crystal & space group & case & experiment & method & remark & result \\
\hline
Ni₅Te₈ & P3̄m1 & (112̄0)-plane biaxial strain: +1.6%, cell clamped out of plane & - & PET-OMat-S (machine-learned potential) & - & energy relative to the unstrained structure 4.322 meV/atom; mean in-plane stress σ_∥ (positive = tensile) 1.901 GPa \\
Sn₂CSiO₈ & Cmmm & - & - & PBE0 & doubtful: the step to a band edge, which was taken from another method's bands, may not hold here & theoretical minimum direct band gap 2.611 eV \\
MgGaScO₄ & R3m & biaxially strained by +1.5% in the (101̄0) plane & - & GGA-PBE & - & V/N 11.8 Å3/atom \\
W3Mo & R-3m & - & - & PET-MAD-S 1.6 (machine-learned potential) & - & V/N 15.9 Å3/atom \\
VW4GeSi9 & I4mm & - & - & GGA-PBE & - & V/N 13.7 Å3/atom \\
ordered Ge₀.₂₅Si₀.₇₅O₂ & P2/m & [100] axis strained uniaxially by -3.6% & - & rev-vdW-DF2 & - & energy relative to the unstrained structure 9.741 meV/atom; applied uniaxial stress (σ > 0 for tension) -10.22 GPa \\
Zn₂As₂O₇ & C2/m & - & - & r²SCAN & - & minimum first-shell distance around O 1.684 angstrom; longest O bond length in the first coordination shell 1.717 angstrom \\
Mo₃Ti₃C₂N₄ & P3̄m1 & [112̄0]–[11̄00] shear strain: +2.4% & - & r²SCAN & - & near-Fermi-level density of states (DOS, window half-width ≈ 0.4 eV) 0.429 states/eV per atom; energy relative to the unstrained structure 3.041 meV/atom; shear stress τ 4.058 GPa \\
Rb₃Cl₂Br & P6̄m2 & [0001] axis strained uniaxially by -1.2% & - & GGA-PBE & - & lattice parameter a 4.683 angstrom; lattice constant c 12.37 angstrom; density 2.879 g/cm3; ⟨d_NN⟩ 3.379 angstrom; minimum first-shell distance around Br 3.456 angstrom; longest Br bond length in the first coordination shell 3.456 angstrom \\
AlZr₄SiC₂ & Pm & pressure: 20 GPa & - & GGA-PBEsol & - & near-Fermi-level density of states (DOS, window half-width ≈ 0.2 eV) 0.281 states/eV per atom \\
Li₂SbNbO₆ & R3̄ & - & - & GGA-PBE & - & electron effective mass 0.69 m0 \\
A15 V3Si & Pm-3n & +1.5% biaxial strain in the (001) plane, other dimensions held & - & r²SCAN & doubtful: the average over energy may be far from the value at the Fermi level itself, and can even change the other way & near-Fermi-level density of states (DOS, window half-width ≈ 0.2 eV) 1.373 states/eV per atom \\
rock-salt HfN & Fm3̄m & - & volume = 11.53 Å³/atom (diffraction) & r2SCAN+SOC & - & V/N 11.5 Å3/atom \\
vacancy-ordered double perovskite SnCs₂Cl₆ & Fm3̄m & - & volume = 30.97 Å³/atom (diffraction) & rVV10 & - & V/N 30.4 Å3/atom \\
ordered Sc₀.₅In₀.₅N & R3̄m & - & - & rVV10 & - & theoretical VBM–CBM gap 1.78 eV \\
AlV₆Sb & Pm3̄ & biaxially strained by -3% in the (111) plane & - & GGA-PBE & - & V/N 14.2 Å3/atom \\
Zr₂SrBaO₆ & P4/mmm & - & - & PET-OMAD-S+D3(BJ) (machine-learned potential) & - & V/N 14.1 Å3/atom \\
Mn₂Hg₂SeTe₃ & P3m1 & - & - & GGA-PBE & - & V/N 29.0 Å3/atom \\
ordered Zr₀.₇₅Ti₀.₂₅O₂ & I4̄2m & biaxially strained by +2% in the (001) plane & - & rigid-ion Morse (force field) & - & V/N 11.6 Å3/atom \\
InBN₂ & Pmmn & - & - & rev-vdW-DF2 & - & directionally averaged hole effective mass (harmonic mean) 0.299 m0 \\
Li12Au4SO11 & Amm2 & - & - & r²SCAN & doubtful: it includes the strain energy of another functional's geometry & E_form -1.44 eV per atom \\
Ge₅Si & P3m1 & biaxially strained by +1% in the (0001) plane & - & Tersoff (force field) & - & energy relative to the unstrained structure 2.555 meV/atom; mean in-plane stress σ_∥ (positive = tensile) 1.824 GPa \\
Cu₂ClF & P4/mmm & - & - & SevenNet-l3i5 (machine-learned potential) & doubtful: it relaxed to a cell whose proportions differ from the given one's by over 8% & c11 21.16 GPa; c12 23.94 GPa; c13 54.92 GPa; c33 227.3 GPa; c44 -3.94 GPa \\
TiGeC2 & P63mc & - & - & GW (G₀W₀@PBE) & - & theoretical minimum direct band gap 1.688 eV \\